{"formula": "Be4SeTe3", "sg": "P-43m, No. 215", "xc": "PBEsol+D3", "remark": "doubtful: it includes the strain energy of another functional's geometry", "mixing enthalpy with respect to F-43m BeTe and F-43m BeSe [meV/atom]": 23.15}
{"formula": "Mo2TaW", "sg": "Fm-3m, No. 225", "xc": "EAM (force field)", "atomic volume [Å3/atom]": 16}
{"formula": "(100) ε-NTi2 surface", "sg": "P42/mnm, No. 136", "case": "9.9 Å thin film", "xc": "PBE", "mean nearest-neighbour (NN) spacing [Å]": 2.053, "distance between the top and bottom atomic planes of the slab [Å]": 8.877, "shortest interatomic contact [Å]": 1.977}
{"formula": "Cr3Ir", "sg": "Pm-3n, No. 223", "case": "gold-on-iridium substitution, 25% Au substitution", "xc": "PBE", "remark": "doubtful", "cell length a [Å]": 4.671, "mean distance between the dopant and its 12 nearest neighbours [Å]": 2.675, "ΔV/V (per-atom volumes) [%]": 1.720}
{"formula": "Hf3N5Zr2", "sg": "C2/m, No. 12", "case": "neutral hafnium on the zirconium site, supercell size: 30 atoms", "xc": "PBEsol", "average outward movement of the atoms coordinating the defect site [Å]": -0.038, "maximum host-atom displacement [Å]": 0.042}
{"formula": "WCrSi4", "sg": "C2/m", "case": "(100) surface, 11.5 Å film", "xc": "PBE", "remark": "doubtful", "average DOS within approximately ±0.2 eV of the Fermi level [states/eV per atom]": 0.542}
{"formula": "C3GeSiSn3", "sg": "R3m, No. 160", "xc": "PET-OMat-S (machine-learned potential)", "maximum zone-centre phonon frequency ω_max of the modelled cell [cm-1]": 573.9, "mixing enthalpy with respect to P-43m Sn3SiGe4 and P-43m Sn3SiC4 [meV/atom]": 223.1}
{"formula": "W3Mo5N8", "sg": "Cm", "case": "neutral N vacancy (site 5 of 6), 32-atom cell, from the pure elements", "xc": "r2SCAN", "ΔEf [eV]": 2.2}
{"formula": "Nb2CS2", "sg": "R-3m", "case": "sheet, 2 layers", "xc": "PBE", "calculated bandgap [eV]": 0.0, "measured": "bulk Nb2CS2 (MXene): band gap = 0 eV (a metal, no gap)"}
{"formula": "Hf2O8SnZr", "sg": "I-42m, No. 121", "xc": "LDA", "remark": "doubtful: it includes the strain energy of another functional's geometry", "mixing enthalpy with respect to P-4m2 HfZrO4 and P-4m2 HfSnO4 [meV/atom]": -10.81}
{"formula": "Ni2SSe", "sg": "P-6m2, No. 187", "xc": "PBE", "average DOS within approximately ±0.2 eV of the Fermi level [states/eV per atom]": 0.663, "avg. Fermi velocity vF [10⁵ m/s]": 3.593}
{"formula": "BiSSc3Se2Te3", "case": "neutral vacant tellurium site (next to 3 Sc) in a sheet, supercell size: 20 atoms", "xc": "PBE", "vertical height h between the lowest and highest atoms [Å]": 6.927, "average outward movement of the atoms coordinating the defect site [Å]": 0.271, "maximum host-atom displacement [Å]": 0.286}
{"formula": "BeZnSe2", "sg": "P3m1", "case": "(11-20) surface, 3.9 Å film", "xc": "RPBE", "IP [eV]": 6.1}
{"formula": "1T-SnSe2", "sg": "P-3m1", "case": "sheet, 2 layers", "xc": "LDA", "IP [eV]": 6.1}
{"formula": "SnO", "sg": "Pmmn", "case": "under -1.6% of biaxial strain in the (100) plane", "xc": "rev-vdW-DF2", "remark": "doubtful", "average DOS within approximately ±0.4 eV of the Fermi level [states/eV per atom]": 0.039}
{"formula": "Al3As2P", "sg": "Cmc21, No. 36", "xc": "PET-OMat-S (machine-learned potential)", "atomic volume [Å3/atom]": 23}
{"formula": "(010) O4TiZr surface", "sg": "P2/c, No. 13", "case": "11.0 Å thin film", "xc": "HSE06", "electron affinity (EA) [eV]": 2.4}
{"formula": "CSi3", "case": "(11-20) film, around 8 angstroms thick, outermost silicon swapped out for tin", "xc": "PBEsol", "E_vac − EF [eV]": 4.1}
{"formula": "Pd4S4Se3Te", "sg": "P1, No. 1", "xc": "PBEsol", "atomic volume [Å3/atom]": 20}
{"formula": "WMoSTe3", "sg": "P3m1", "case": "Ta substituting for Mo, 1 in 4", "xc": "r2SCAN", "remark": "doubtful: the moment doesn't fit the electron count, so bands are partly filled on this k-mesh", "net spin magnetization integrated over the cell [μB]": 0.614, "maximum site-projected spin moment [μB]": 0.121}
{"formula": "(10-10) Cu2GaInO4 surface", "sg": "P-3m1, No. 164", "case": "13.6 Å thin film", "xc": "PBEsol", "surface energy γ [J/m²]": 0.6}
{"formula": "HfO2", "sg": "P42/nmc", "case": "Sn substituting for Hf, 1 in 8", "xc": "PBE0@PBE", "calculated max. energy gap near EF [eV]": 6.592, "calculated E_gap (HOMO-LUMO) [eV]": 6.592, "measured": "undoped HfO2 (monoclinic, P21/c): band gap = 5.8 eV"}
{"formula": "Al3BInP5", "sg": "Cm, No. 8", "xc": "r2SCAN", "D_calc [g/cm3]": 3.093, "mean nearest-neighbour (NN) spacing [Å]": 2.235, "cell length a [Å]": 12.61, "length of lattice vector b [Å]": 3.765, "unit-cell parameter c [Å]": 9.332, "conventional unit cell angle β [degrees]": 118.8}
{"formula": "marcasite FeTe2", "xc": "MACE-MPA-0 (machine-learned potential)", "atomic volume [Å3/atom]": 21, "measured": "volume = 21.44 Å³/atom (diffraction)"}
{"formula": "Al3GaIn2P6", "sg": "P31m, No. 157", "xc": "PET-MAD-S 1.6 (machine-learned potential)", "B0 [GPa]": 75}
{"formula": "wurtzite AlN", "sg": "P63mc", "case": "(10-10) surface, 13.6 Å film", "xc": "MACE-MPA-0 (machine-learned potential)", "surface energy γ [J/m²]": 2.0}
{"formula": "CsCaH3", "sg": "R-3m", "case": "neutral Ca vacancy, under -1% of biaxial strain in the (111) plane (on the ordered crystal's own axes), 45-atom cell", "xc": "r2SCAN", "calculated max. energy gap near EF [eV]": 3.187, "calculated E_gap (HOMO-LUMO) [eV]": 0.000}
{"formula": "MnWCoNi", "sg": "Fmmm", "xc": "MACE-MPA-0 (machine-learned potential)", "B0 [GPa]": 187}
{"formula": "(010) NbZn2Zr surface", "sg": "Amm2, No. 38", "case": "9.5 Å thin film", "xc": "optB88-vdW", "calculated bandgap [eV]": 0.0}
{"formula": "PtSeTe", "sg": "P3m1", "case": "S substituting for Se, 1 in 9", "xc": "rev-vdW-DF2", "average DOS within approximately ±0.4 eV of the Fermi level [states/eV per atom]": 0.299}
{"formula": "hexagonal-diamond Ge", "sg": "P63/mmc", "case": "(0001) surface, 16.5 Å film, hydrogen-capped", "xc": "r2SCAN", "z_max − z_min of the non-H nuclei in the slab [Å]": 13.94, "d_min (non-H atoms only) [Å]": 2.439}
{"formula": "Ag2GeMgTe4", "sg": "Ama2, No. 40", "xc": "PET-MAD-S 1.6+D3(BJ) (machine-learned potential)", "B0 [GPa]": 44}